formula, symmetry, system, theory, remark, result, experiment
cubic Fr2NaAsBr6, "Fm-3m, No. 225", -, PBEsol, -, lowest optical phonon at the zone centre (negative if imaginary) 20.78 cm⁻¹, -
In2Se, P63/mmc, "(0001) surface, 5.6 Å film", r2SCAN-L, -, ionization potential 4.73 eV, -
Ca2CuO3, Immm, -, HSEsol, -, density of states within about 0.4 eV of the Fermi level 0.097 states/eV per atom, -
hexagonal Y2CuAs2, "P6_3/mmc, No. 194", "substitutional Lu impurity at the Y site, 1 of 12 replaced", r2SCAN, -, substitution energy 0.36 eV, -
trigonal sulfur (S), "P3_2, No. 145", "substitutional Li atom (site 2 of 2), 1 of 27 replaced", ωB97X, -, calculated gap between filled and empty levels 4.837 eV; net spin moment of the cell 1 μB; largest spin moment on one atom 0.373 μB, -
SrCa5S6, C2/m, -, r2SCAN+D3(BJ)-ATM, -, formation energy -2.55 eV per atom, -
Mg4Rh2AuCu, R-3m, "neutral Au vacancy, 32-atom cell", r2SCAN, -, density of states within about 0.4 eV of the Fermi level 0.357 states/eV per atom, -
tetragonal KGaPo2(101), "I4/mcm, No. 140", 11.0 Å thick layer, HSE06, -, calculated band gap 1.60 eV, -
monoclinic Sr2Sb2O2Se3, "C2/m, No. 12", -, r2SCAN, -, volume 24.0 Å³ per atom, "Sr2Sb2O2Se3 (P21/c): volume = 24.05 Å³/atom (295 K, diffraction)"
Yb3AuIn3Ge2, P-62m, "(10-10) surface, 18.9 Å film", PBEsol, -, surface energy 0.93 J/m², -
tetragonal Fe5Sb4(110), "I4/m, No. 87", 6.5 Å thick layer, PBEsol, -, net magnetic moment 1.05 μB per atom, -
NiC2N2S2, C2/m, "neutral N-on-S antisite, 42-atom cell", DD-r2SCANH, doubtful, calculated widest gap near the Fermi level 1.508 eV, "undoped NiC2N2S2 (C2/m): band gap = 2.5 eV (powder, diffuse reflectance)"
rhombohedral Al8C3N4, "R-3m, No. 166", "substitutional Cu impurity at the Al site (next to 1 C and 3 N), 1 of 24 replaced", r2SCAN, -, lattice constant a 3.224 Å; lattice constant c 55.36 Å; mean distance from the doped site to its 4 nearest neighbours 2.085 Å; change in volume per atom 0.676 %, -
tetragonal MgHfN2, "I4_1/amd, No. 141", "substitutional Au impurity at the Mg site, 1 of 8 replaced", LDA, -, calculated gap between filled and empty levels 0.000 eV, -
orthorhombic CaPd6In6, "Immm, No. 71", "substitutional Au impurity at the Pd site (site 2 of 2), Au doping level: 8.33%", HSE06, -, density of states within about 0.4 eV of the Fermi level 0.386 states/eV per atom, -
orthorhombic Cd2ZnSSe2(110), "Cmc2_1, No. 36", 18.6 Å thick layer, PBEsol, -, surface energy 0.75 J/m², -